VTaO4 [P2/c] | HISS | computed energy gap between occupied and unoccupied states: 3.944 eV | largest single-site spin moment (m_max): 1.673 μ_B
CsMgI3(10-10) [P63/mmc, hexagonal], 14.1 Å film | HSE06 | specific surface energy: 0.1 J/m2
MgV2O4 [I41/amd, tetragonal] | r2SCAN+D3(BJ) (remark: not the ground state) | electronic density of states near the Fermi level (within about 0.4 eV): 0.510 states/eV per atom | spin polarisation near the Fermi level: 99.38 % | largest single-site spin moment (m_max): 1.642 μ_B [lab value: ordered moment 0.7 μB (for V, neutron diffraction)]
MnAl [P4/mmm, tetragonal] | PBEsol | unit-cell parameter a: 2.733 angstrom | c-axis lattice parameter: 3.410 angstrom [lab value: a = 2.77, c = 3.54 Å (τ, tetragonally distorted CsCl type)]
BaMg3Ga2(110) [C2/m, monoclinic], 8.8 Å film | HSE06 | electron work function: 3.0 eV
Hf4CN [I41md], (110) surface, 8.0 Å film | r2SCAN | mean nearest-neighbor separation: 2.199 angstrom | slab thickness between the outermost nuclei: 6.979 angstrom | separation of the closest pair of atoms: 2.083 angstrom
PdZn8 [I4/mmm], neutral Zn vacancy (next to 2 Pd and 10 Zn), 27-atom cell, Zn-rich | PET-OMat-S (machine-learned potential) | formation enthalpy: 0.4 eV
Ca6Zn5Ga(010) [Cmmm, orthorhombic], 15.3 Å film | SG4 | electron work function: 3.0 eV
GaS2 [P-1] | HSE06+D3 | electron effective mass: 0.42 mₑ
half-Heusler ZrPdGe(110), 8.6 Å film | PBEsol | electron affinity (EA): 3.9 eV
HfZrTi2As2 [Cmcm, orthorhombic] | HSE06 | electronic density of states near the Fermi level (within about 0.4 eV): 0.418 states/eV per atom | mixing energy relative to ZrTiAs and HfTiAs in the I4/mmm structure: 0.237 meV per atom
TaPt2Al5 [Fmmm] | MS0 | electronic density of states near the Fermi level (within about 0.4 eV): 0.360 states/eV per atom
Mg3Zn2In(110) [P4/mmm, tetragonal], 4.6 Å film | r2SCAN+SOC (remark: doubtful) | electronic density of states near the Fermi level (within about 0.2 eV): 0.500 states/eV per atom
Ru2Co2NiSi10(100) [C2/m, monoclinic], 9.1 Å film | r2SCAN | electron work function: 4.4 eV
Mg3BN3 [P4/mmm, tetragonal], Li at the Mg position (4-fold site), 1 in 24 | PET-OMat-S (machine-learned potential) | energy of substitution: 1.3 eV
Fe4Al3, (001) surface slab, about 10 Å thick ({100} on the underlying cubic axes), with Ga for the outermost Al | PBEsol+DMFT | computed E_gap: 0.0 eV
KBO2 [R-3c], Sn substituting for B, 1 in 12 | HSE06 | computed maximum gap around the Fermi energy: 3.082 eV | computed energy gap between occupied and unoccupied states: 1.956 eV | total spin moment ms of the cell: 1 μ_B | largest single-site spin moment (m_max): 0.245 μ_B
InAl2Sb3(010) [Imm2, orthorhombic], 6.7 Å film | r2SCAN | mean nearest-neighbor separation: 2.697 angstrom | slab thickness between the outermost nuclei: 5.136 angstrom | separation of the closest pair of atoms: 2.663 angstrom
Sr2Pb2SiGe [Pmn21, orthorhombic] | r2SCAN | mean atomic volume: 29 Å³ per atom
Hf2NiZnN(100) [P4/nmm, tetragonal], 11.9 Å film | r2SCAN+SOC | electron work function: 3.8 eV
NaLiB2C2 [Pmm2, orthorhombic] | PET-OMAD-S (machine-learned potential) | G_VRH: 87.81 GPa | Hill Young's modulus EH: 217.0 GPa | mixing energy relative to NaBC and LiBC in the P-6m2 structure: 41.76 meV per atom | Hill-averaged Poisson ratio: 0.235 | longitudinal wave speed cL in a polycrystal: 10.24 km/s | isotropic aggregate VS: 6.022 km/s
SrHgO2 [R-3m], (11-20) surface, 11.5 Å film | vdW-DF-C09 | ionization energy: 3.7 eV
HfTi2V2N5(110) [I4/mmm, tetragonal], 6.3 Å film | r2SCAN | specific surface energy: 1.4 J/m2
Cd4SnSe5 [I4/mmm, tetragonal] | HSE06 (remark: doubtful: it includes the strain energy of another functional's geometry) | ΔEf: -0.6 eV/atom
NbW3 [P42/mmc, tetragonal], neutral W antisite on the Nb site, 32-atom cell | HSEsol | electronic density of states near the Fermi level (within about 0.4 eV): 0.507 states/eV per atom
La4CoTe2 [I4/mmm, tetragonal] | PET-OMat-S (machine-learned potential) | mean atomic volume: 31 Å³ per atom
Ca2Mg3Ag(10-10) [P63/mmc, hexagonal], 15.8 Å film | r2SCAN+D4 | electronic density of states near the Fermi level (within about 0.2 eV): 0.691 states/eV per atom
BaMg2AuAg [I4mm, tetragonal] | PBEsol | electronic density of states near the Fermi level (within about 0.2 eV): 0.514 states/eV per atom | G_VRH: 16.99 GPa | Hill Young's modulus EH: 45.40 GPa | second-order elastic constant C11: 61.36 GPa | second-order elastic constant C12: 36.69 GPa | second-order elastic constant C13: 37.73 GPa
SrIrBN(100) [P4/nmm, tetragonal], 13.1 Å film | rMS-RPBEl (remark: doubtful: it includes the strain energy of another functional's geometry) | specific surface energy: 1.5 J/m2
Fe4CoAl [P4/mmm, tetragonal] | r2SCAN+rVV10 | total magnetic moment per atom: 2.0 μB per atom
TiAuAl [I4mm, tetragonal], In at the Al position, 1 in 9 | AM05 (remark: doubtful: it includes the strain energy of another functional's geometry) | energy of substitution: 0.8 eV
layered LiRhO2(11-20), 7.6 Å film | PBEsol | specific surface energy: 2.2 J/m2